Formula, Symmetry, Case, Functional, Result, experimental value
tetragonal NiGeSi2P4, I-42m, -, r²SCAN, magnetic moment per atom 0.00 μB per atom, -
tetragonal K2NaY2(AsO4)3, I41/acd, Ge-on-As substitution (GeAs), "the study of a defect (r2SCAN, against HSE06's band edges)", dopant E_form (mid-gap Fermi level) 0.70 eV, -
hexagonal Gd2O3, P-3m1, -, HSE, theoretical direct gap Eg^dir 5.85 eV, "Gd2O3 (C2/m): optical gap 5.1 eV (roughly, at an unstated temperature, by electron energy-loss spectroscopy, on a thinned polycrystal)"
monoclinic Ni2Pd6CuAu3Al6, Cm, -, r²SCAN, density ρ 10.18 g/cm3; E_hull (compound itself excluded from the hull) 68 meV atom⁻¹; E_coh per atom 4.45 eV atom⁻¹; DOS(EF) 0.32 per eV per atom, -
monoclinic CuAlSi2N4, Pc, -, r²SCAN, compression modulus 229 GPa, -
Co3Ni, P63/mmc, -, r²SCAN, E_f -0.02 eV atom⁻¹, -
GeTe, Pnma, -, r2SCAN+rVV10, compression modulus 25 GPa, GeTe (R3m): bulk modulus 36.7 GPa (resonant ultrasound spectroscopy at room temperature)
monoclinic V3Mn5Si16 (10-2), C2/m, -, r²SCAN, surface energy γ 1.64 J/m2, -
tetragonal Ti8C3N4, I4/mmm, -, r²SCAN, E_f -1.51 eV atom⁻¹, -
UMn2Si2, I4/mmm, -, r²SCAN, density ρ 8.07 g/cm3; E_hull (compound itself excluded from the hull) -77 meV atom⁻¹; E_coh per atom 4.73 eV atom⁻¹; DOS(EF) 0.38 per eV per atom, -
monoclinic NaBiS2, C2/m, neutral Bi-site vacancy (VBi), r2SCAN+rVV10 with the RPA's correction, RPA-corrected bismuth vacancy formation energy 3.47 eV, -
TiGe2NbO6, P1, -, r²SCAN, compression modulus 35 GPa, -